## SnPtSe4 [Imma]
r2SCAN results
ΔEf: -0.45 eV per atom

## barium zinc oxide (BaZnO2) [Cmcm]
PBEsol results
mean atomic volume: 15.3 Å^3/atom
experiment: BaZnO2 (P3121): volume = 16.84 Å³/atom (diffraction)

## SnGe5Si2 [Cmm2], +4.5% biaxial strain parallel to (001)
PET-OMat-S (machine-learned potential) results
remark: without LO-TO splitting
highest-frequency Γ mode without LO–TO splitting: 338 cm-1

## PdIn2 [Fm-3m]
MACE-MPA-0 (machine-learned potential) results
mean atomic volume: 22.6 Å^3/atom

## RbMg4Sb3 [P4/mmm], at p = 4 GPa
HSE06 results
calculated band gap: 0.97 eV

## MoIrSi [Imma]
BEEF-vdW results
mean atomic volume: 14.4 Å^3/atom

## Na2TaBiO6 [R3], +0.8% biaxial strain in the (0001) plane
PBEsol results
remark: without LO-TO splitting
highest-frequency Γ mode without LO–TO splitting: 794 cm-1

## MgHf4InC2 [P-6m2]
SevenNet-0 (machine-learned potential) results
ΔEf: -0.65 eV per atom

## ZnCdSn3O8 [Cm]
SOGGA results
remark: doubtful
hole eff. mass (directional harmonic avg.): 2.197 m_e

## ferruccite (sodium borofluoride) [Cmcm], at p = 1.5 GPa
HSE06 results
mean atomic volume: 11.6 Å^3/atom
experiment: NaBF4 (Cmcm) at ambient pressure: volume = 12.11 Å³/atom (diffraction)

## LaPtSn [P-6m2], -1.2% biaxial strain parallel to (11-20)
HSE06 results
remark: without LO-TO splitting
highest-frequency Γ mode without LO–TO splitting: 178 cm-1

## Li2BeGeSe4 [I-4]
r2SCAN results
effective mass of electrons: 0.71 m_e